DFT results

Calculations on SrCaO2 [R-3m] with r2SCAN meta-GGA yield a mean atomic volume of 15.4 Å³ per atom.

Calculations on H in Cu with 10 ppm of Ti impurities at 260 °C with PBE with harmonic solubility and trapping yield a log10 of the apparent solubility (Sieverts' constant) in mol/m³/Pa^0.5 of -4.77.

With r2SCAN meta-GGA, we obtain for the (001) surface plane of ScVSi [P4/nmm] a workfunction of 2.79 eV.

With B3LYP-D3(BJ) saddle energies with OrbMol vibrations in transition-state theory, we obtain for GeHMe2(N1CCC1), 110 °C a log10 of the selectivity toward oxide of 11.6.

Calculations on Li2Mg3F8 [C2/m] with r2SCAN meta-GGA yield a theoretical density of 2.97 g/cm3 and an energy of cohesion of 4.77 eV atom⁻¹.

With DFT (PBE), we obtain for CaCu5-type ThNi5 a theoretical density of 10.31 g/cm3, an energy relative to competing phases of -48 meV/atom, an energy of cohesion of 5.42 eV atom⁻¹ and a density of states at the Fermi energy of 1.01 per eV per atom.

Calculations on InOCl [Pmmn] with HSE06+D3 yield a calculated minimum direct energy gap of 4.38 eV, a theoretical density of 4.85 g/cm3 and an energy relative to competing phases of -1 meV/atom. Experiment gives it a density of 4.64 g/cm³.

Calculations on HfSiTe [Cmcm] with DFT (PBE) yield a theoretical density of 7.34 g/cm3, an energy relative to competing phases of -16 meV/atom, an energy of cohesion of 5.17 eV atom⁻¹ and a density of states at the Fermi energy of 0.23 per eV per atom. In experiments on HfSiTe (P4/nmm), the density is 8.47 g/cm³ (calculated from lattice parameters).

Calculations on ScSBr [Pmmn] with r²SCAN+D4 yield a calculated band gap E_g of 2.42 eV.

With DD-RSH-CAM, with the vacuum from r²SCAN+rVV10, we obtain for the (0001) surface plane of barium germanate (BaGeO3) [R-3] an ionisation energy (DD-RSH-CAM) of 3.65 eV and a DD-RSH-CAM electron affinity of -2.65 eV.

Calculations on Rb3MoO4(OH) [Cc] with r2SCAN meta-GGA yield a ΔE_f of -2.00 eV atom⁻¹.

Calculations on cubic cesium lead triiodide with r²SCAN+rVV10 yield a mean atomic volume of 49.3 Å³ per atom. Experimentally, CsPbI3 (Pnma) has a volume of 47.46 Å³/atom (295 K, diffraction).

Calculations on InSe grown at 650 °C (anion share 0.9) with Cd at a doping level of 10^17.8 cm⁻³ with VASP (PBEsol with hybrid band edges) yield a log₁₀(p/cm⁻³) of 1.415 and a decimal logarithm of the compensation charge density in cm⁻³ of 17.9.

With r2SCAN meta-GGA, we obtain for LiBe2AlO4 [R-3m] a ΔE_f of -2.94 eV atom⁻¹.

With HSE06 hybrid DFT, we obtain for rutile titania a calculated band gap E_g of 3.39 eV. Measurements on it find a band gap of 3.0 eV (rutile, bulk).

Calculations on V8C7 [Fm-3m] with r²SCAN+rVV10 yield a mean atomic volume of 9.3 Å³ per atom.

With r²SCAN+U ΔSCF, scaled to measurement, we obtain for Sr2PO3N [C2/m] an estimated E_abs (Eu²⁺, lowest 4f→5d) of 2.53 eV.

Calculations on H_i in WNiSi [Cmcm] with r2SCAN meta-GGA yield an interstitial hydrogen binding energy of -0.85 eV, an excess volume of the cell with one added H atom over the pristine cell of 3.0 Å3 and a ΔM_tot of the cell on adding one H atom of 0.00 Bohr magnetons.

With r2SCAN meta-GGA, we obtain for tetragonal cesium perrhenate [I4_1/a] a high-frequency dielectric constant ε_∞ (r2SCAN) of 2.55.

Calculations on PdV2Se6 [C2/m] with r²SCAN+rVV10 yield a theoretical density of 6.21 g/cm3, an energy relative to competing phases of 50 meV/atom, an energy of cohesion of 4.02 eV atom⁻¹ and a density of states at the Fermi energy of 0.25 per eV per atom.

Calculations on 45 nm thick Si layer doped with 5×10²⁰ cm⁻³ As on a substrate with 6×10¹⁷ cm⁻³ In after annealing for 0.0012 s at 1250 °C with the interstitial concentration multiplied by 5 with r²SCAN solubility by mass action in a pair-diffusion simulation yield an active dopant concentration at the surface of 24.0 10¹⁹ cm⁻³.

With r2SCAN meta-GGA, we obtain for CoAlO3 [R-3] a theoretical density of 5.22 g/cm3, an energy relative to competing phases of 49 meV/atom and an energy of cohesion of 5.64 eV atom⁻¹.

Calculations on the (10-11) surface plane of Pt3AuBi8 [R-3] with RPBE yield a RPBE energy barrier for dissociative chemisorption of H2O(g) of 1.18 eV, a dissociative chemisorption energy of H2O with fragments on neighbouring sites at the RPBE level of 0.75 eV and an E_TS for H2O dissociation in RPBE of 1.18 eV.

With r²SCAN+rVV10, we obtain for BaPd [Cmcm] a calculated band gap E_g of 0.00 eV.